GGA-PBEsol run on Sc2Hg2O (space group Fd-3m) finished: density = 8.73 g/cm³, formation energy ΔEcp relative to the most competing phases = 91 meV/atom, DOS at EF = 0.51 per eV per atom
r²SCAN run on ordered Sn0.75Ge0.25 (space group C2) finished: density = 5.39 g/cm³, formation energy ΔEcp relative to the most competing phases = 84 meV/atom
r2SCAN, at 0 K, by one route run on ZnO finished: spontaneous polarization = 84.7 μC/cm2
HSEsol run on SrTa2Si4O14 (space group Pc) finished: formation energy from the elements = -3.06 eV atom⁻¹
r2SCAN+rVV10 run on ZnIn2SnN4 (space group Pmn21) finished: B0 = 149 GPa
r2SCAN+rVV10 run on beta-SO3 (space group P21/c), (100) surface finished: valence band maximum below the vacuum level = 9.71 eV
r2SCAN+rVV10 run on γ-GeTe finished: density = 6.22 g/cm³, formation energy ΔEcp relative to the most competing phases = 42 meV/atom, E_coh per atom = 3.31 eV atom⁻¹; vs measured: GeTe (R3m): density = 6.14 g/cm³, cohesive energy = 589 kJ/mol (heats of formation)
full matrix elements in PBEsol, on HSE06's bands run on ordered Mg0.25Zn0.75Se (space group I-42m) finished: electron mobility μe (full matrix elements) = 600 cm2/V·s
r²SCAN run on TiNiGe (space group Pnma) finished: B0 = 172 GPa
r2SCAN+rVV10 run on AlB2-type HfB2 (space group P6/mmm) finished: B0 = 260 GPa; vs measured: bulk modulus = 282 GPa (powder, radial X-ray diffraction under pressure)
an index that was given by hand run on SrInGaAs2 (space group P6_3mc), gap: HSE06, wavelength: 365, period: 100, width: 30, height: 150 (remark: a lower bound, with an index that was given by hand) finished: wire-grid polarizer extinction ratio at 365 nm = 67.6 dB
r²SCAN run on Ca2Ru2O7 (space group Ima2) finished: lowest zone-center optical phonon frequency = 74 cm^-1
PBE0 run on Sr2TiGeO6 (space group Fm-3m) finished: calculated direct band gap = 5.23 eV, bandgap calculated with spin–orbit coupling (SOC) = 5.21 eV, density = 5.74 g/cm³, formation energy ΔEcp relative to the most competing phases = 30 meV/atom
r²SCAN run on K3Zn7TlSn6Sb10 (space group R3c), (11-20) surface finished: valence band maximum below the vacuum level = 3.98 eV
r²SCAN run on Na2ZnSn4Ge (space group Cc) finished: calculated VBM–CBM gap = 0.57 eV
HSEsol run on CsHgScSe3 (space group P3m1) finished: calculated VBM–CBM gap = 1.79 eV
G₀W₀@r2SCAN, with spin-orbit coupling where it matters, averaged at 300 K, over all directions run on ScInS2 (space group R-3m) finished: avg. mh* at the G0W0 level = 0.34 m_0
r²SCAN run on Cr2Mn3As3 (space group I4/mmm) finished: shear modulus G = 34 GPa, modulus of elasticity = 88 GPa
r²SCAN run on ZnB12C2 (space group Imma) finished: B0 = 240 GPa
r²SCAN run on Ca5Tm10H4O10F16 (space group P-3m1) finished: dω/dP of the highest-frequency Γ-point mode = 29.06 cm⁻¹ per GPa, −∂ln ω/∂ln V of the highest-frequency phonon at Γ = 2.93, pressure shift rate dν/dP of the highest-wavenumber Raman band = 29.06 cm⁻¹ per GPa, min. mode Gruneisen parameter at Γ (wavenumbers over 50 cm⁻¹) = 0.41, bulk modulus under hydrostatic pressure = 105 GPa, highest Γ-point phonon frequency without LO–TO splitting = 1038 cm^-1
r²SCAN run on Ba2Be2ZrO6 (space group R-3m) finished: cell volume per atom = 13.5 Å³ per atom
r²SCAN run on Cd2Te3O8 (space group C2/c), temperature: 300 finished: lattice thermal conductivity along the most conductive direction at 300 K (BTE, r2SCAN) = 1.90 W/mK, average lattice thermal conductivity κL at 300 K without isotope scattering (Boltzmann transport equation, r2SCAN) = 1.33 W/mK, fractional four-phonon contribution to the inverse lifetime of heat-carrying phonons at 300 K from Boltzmann transport theory at the r2SCAN level = 16.8 %, r2SCAN BTE mean free path Λ50 at 50% thermal conductivity accumulation at 300 K = 13.9 nm, lattice thermal conductivity along the a axis at 300 K from the Boltzmann transport equation with r2SCAN = 1.52 W/mK, BTE-calculated b-direction phonon thermal conductivity κph at 300 K in r2SCAN = 1.08 W/mK
Boltzmann equation in PET-MAD, on a structure that the potential relaxed and DFT didn't run on ordered MgTe0.5Se0.5 (space group P-4m2), temperature: 300 finished: mean phonon thermal conductivity κph at 300 K from the Peierls-Boltzmann equation with a learned interatomic potential = 14.72 W/mK, lattice contribution to the thermal conductivity at 300 K, maximum over all directions (Boltzmann transport, machine-learnt potential) = 15.47 W/mK, lattice thermal conductivity along the least conductive direction at 300 K (BTE, machine-learned potential) = 13.21 W/mK, κph anisotropy ratio (max/min, 300 K, MLFF + BTE) = 1.17, average isotopically pure lattice thermal conductivity at 300 K (BTE, machine-learning potential) = 15.74 W/mK, avg. phonon linewidth/frequency (300 K, BTE, ML potential) = 0.61 %
Boltzmann equation in PET-MAD, on a structure that the potential relaxed and DFT didn't run on CoSc3O6 (space group R-3), temperature: 300 finished: coherence (tunnelling) conductivity normalised to total κL at 300 K (BTE, MLIP force constants) = 4.41 %, Γ_4ph/Γ_total of heat-carrying modes (300 K, BTE, ML potential) = 2.6 %, phonon mean-free-path at a normalised accumulated thermal conductivity of 0.5 at 300 K (Peierls–Boltzmann equation, ML interatomic potential) = 64.1 nm, BTE-calculated a-axis lattice thermal conductivity κL at T = 300 K using a machine learning potential (MLP) = 17.73 W/mK, MLIP-based phonon thermal conductivity in the b direction at 300 K from Boltzmann transport theory = 17.73 W/mK, c-axis κ_lat at 300 K from Boltzmann transport with a machine-learned force field = 15.88 W/mK
r2SCAN, from the optical spectrum run on ordered ZnGa0.5Al1.5 (space group Cmcm) finished: Drude plasma frequency = 8.54 eV
r²SCAN run on (112) Ta7Mo2Ga3 surface (space group P4_2/mmc) finished: surface energy = 2.25 J/m2
HSE run on Fr2CsH3 (space group P-3m1) finished: calculated direct band gap = 2.94 eV
HSE run on Ga(SeO4)F (space group Pnma) finished: calculated VBM–CBM gap = 4.90 eV
r2SCAN0 run on K2Hf3O6(O2) (space group P-1) finished: calculated direct band gap = 7.01 eV, density = 6.16 g/cm³, formation energy ΔEcp relative to the most competing phases = 119 meV/atom
isotropic Eliashberg theory in r2SCAN run on Sr3Ga2Ge4 (space group P31m) finished: isotropic Eliashberg Tc = 3.5 K
r2SCAN+U run on CuReO4 (space group Cmcm) finished: formation energy from the elements = -1.53 eV atom⁻¹
HSE run on GaSi2P (space group R3m), temperature: 300 finished: κph at 300 K along the most thermally conductive direction, from the BTE at the HSE06 level = 70.13 W/mK, Tr(κL)/3 of the isotope-pure crystal at 300 K from the phonon Boltzmann equation with HSE06 = 69.19 W/mK, HSE06-BTE ratio of four-phonon to total scattering for heat-conducting modes at T = 300 K = 5.9 %, Λ50 at 300 K (phonon BTE, HSE06) = 433.5 nm, HSE06 lattice thermal conductivity in the a direction at 300 K from the phonon BTE = 70.13 W/mK, HSE06 phonon thermal conductivity in the b direction at 300 K from Boltzmann transport theory = 70.13 W/mK